First-principles data

| compound | symmetry | system | theory | remark | result | experimental value |
|---|---|---|---|---|---|---|
| cubic MgRuRhSi (110) surface | F-43m, #216 | 12.6 Å film | HSE06 | doubtful: it includes the strain energy of another functional's geometry | E_surf 1.99 J m-2 | - |
| tetragonal RuIr6Ga | P4/mmm, #123 | Hg incorporated on the Ga sublattice, 1 in 4 | r2SCAN+SOC | doubtful: it includes the strain energy of another functional's geometry | energy of substitution 2.34 eV | - |
| trigonal RbLiSiF6 | P312, #149 | neutral O in an interstitial position, 27-atom cell, from the pure elements | PBEsol | - | formation enthalpy 2.44 eV | - |
| Co2AgAl3 | P4/mmm | (110) surface, 10.0 Å film | LDA | - | workfunction 4.96 eV | - |
| zinc-blende aluminium arsenide (110) surface | - | 6.0 Å film | PBEsol | - | calculated lowest direct band-gap energy E_dir 0.524 eV | bulk AlAs (F-43m): smallest direct gap = 3.13 eV (Γ point) |
| Rh2Ga5 | P-1 | neutral Rh vacancy, 28-atom cell | r²SCAN | - | average DOS within approximately ±0.4 eV of the Fermi level 0.247 states/eV per atom | - |
| orthorhombic Rb2PdO2 | Immm, #71 | F incorporated on the O sublattice, 1 in 14 | HSE06 | - | energy of substitution -0.93 eV | - |
| monoclinic ScAsS3 | P21/m, #11 | - | r2SCAN+D3(BJ) | - | bulk elastic modulus 37 GPa | - |
| CrPO5 | - | N incorporated on the P sublattice in a sheet, 1 in 4 | mBEEF | - | electron affinity 6.28 eV | - |
| orthorhombic Ba4Ag3Ga | Pmm2, #25 | neutral Ba-site vacancy (next to 6 Ag and 1 Ga), 32-atom cell, from the pure elements | r2SCAN+D4 | - | formation enthalpy 1.65 eV | - |
| tetragonal MgNi3 | P-4m2, #115 | - | PET-OMat-S (machine-learned potential) | - | bulk elastic modulus 136 GPa | - |
| cubic Te (tellurium) | Pm-3m, #221 | (001) slab, 9.7 Å film | mBEEF | doubtful | workfunction 4.67 eV | Te (P3121): work function = 4.7 eV (polycrystal, preferred literature value) |
| antiperovskite La3InO | Pm-3m, #221 | Cd incorporated on the In sublattice, 1 in 8 | PET-OMAD-S (machine-learned potential) | - | energy of substitution 0.55 eV | - |
| IrAu5 | P-1 | - | r²SCAN | - | average DOS within approximately ±0.4 eV of the Fermi level 0.447 states/eV per atom; degree of spin polarisation around E_F -10.33 % | - |
| tetragonal TaMo (110) surface | P4mm, #99 | 9.0 Å film | PBEsol | - | average DOS within approximately ±0.2 eV of the Fermi level 0.862 states/eV per atom | - |
| rhombohedral Zr2InC | R-3m, #166 | Mg incorporated on the In sublattice, 1 in 7 | PET-MAD-S 1.6 (machine-learned potential) | - | energy of substitution 0.90 eV | - |
| SrAg2GaSi | I4mm | - | PBEsol | - | frequency of the lowest Γ-point optical mode (negative values denote imaginary frequencies) 65.42 cm-1 | - |
| tetragonal Zr2TiNbN4 | P4mm, #99 | - | PBEsol | - | E_form -1.70 eV per atom | - |
| Sr2ZnPAs | - | (100)-oriented slab, about 14 Å thick (on the ordered crystal's own axes), with N for the outermost P | HSE12+SOC | - | calculated VBM–CBM gap 1.29 eV | - |
| hexagonal BaIr (11-20) surface | P63/mmc, #194 | 7.9 Å film | r²SCAN | - | mean nearest-neighbour (NN) spacing 2.777 Å; geometric slab thickness excluding atomic radii 5.410 Å; minimum nearest-neighbour distance 2.422 Å | - |
| monoclinic W3VS5Se3 | Pm, #6 | neutral W-site vacancy (site 3 of 3), 24-atom cell, from the pure elements | PET-OMAD-S (machine-learned potential) | doubtful: it includes the strain energy of another functional's geometry | formation enthalpy 5.74 eV | - |
| Cs3K2AuAs2 | - | (11-20) film, about 9 Å thick (on the ordered crystal's own axes) | HSE06 | - | electron affinity 1.88 eV | - |
| AgCu4Zn5 | P4/mmm | - | vdW-DF3-opt1 | - | average DOS within approximately ±0.2 eV of the Fermi level 0.255 states/eV per atom | - |
| tetragonal SrMnIrP2 (100) surface | I-4m2, #119 | 7.9 Å film | mBEEF | doubtful: it includes the strain energy of another functional's geometry | E_surf 0.84 J m-2 | - |
| LaPdSb2 | - | (100)-oriented slab, about 9 Å thick, with Sn for the outermost Sb | optPBE-vdW | - | workfunction 3.80 eV | - |
| HfZrSn2S8 | - | (100)-oriented slab, about 12 Å thick, with Te for the outermost S | TASK | - | valence band maximum below the vacuum level 5.42 eV | - |
| tetragonal Nb3Au2 | I4/mmm, #139 | Sb incorporated on the Au sublattice, 1 in 10 | r²SCAN | - | energy of substitution 0.56 eV | - |
| rhombohedral La2PTe (11-20) surface | R3m, #160 | 4.2 Å film | HSE06 | - | average DOS within approximately ±0.2 eV of the Fermi level 0.576 states/eV per atom | - |
| monoclinic Ag2Cr3TaS8 | P2/m, #10 | neutral H in an interstitial position, 28-atom cell | PBEsol+U | not the ground state | total spin magnetic moment of the cell 19 Bohr magnetons; maximum spin magnetic moment on a single atom 3.260 Bohr magnetons | - |
| monoclinic Hf2TiC2 | C2/m, #12 | - | r2SCAN+rVV10 | - | average DOS within approximately ±0.2 eV of the Fermi level 0.342 states/eV per atom | - |
| tetragonal ordered In0.8Al0.2P | I-4m2, #119 | - | HSEsol | - | calculated VBM–CBM gap 1.70 eV | In0.8Al0.2P (P63mc): band gap = 1.8 eV (nanostructure, 300 K, broad cathodoluminescence peak assigned to the shell) |
| NbPd14Ag | P4/mmm | neutral Nb-on-Pd antisite (site 5 of 5), 32-atom cell, from the pure elements | r²SCAN | - | formation enthalpy -1.62 eV | - |